Computed values

| compound | space group | experiment | method | average volume per atom [Å^3/atom] |
|---|---|---|---|---|
| Hf3RbCs2Ge3SbO16 | Pc | - | r²SCANh | 20.9 |
| Ag3Ge5P6 | I-43m | volume = 19.64 Å³/atom (diffraction) | r²SCAN+rVV10 | 19.6 |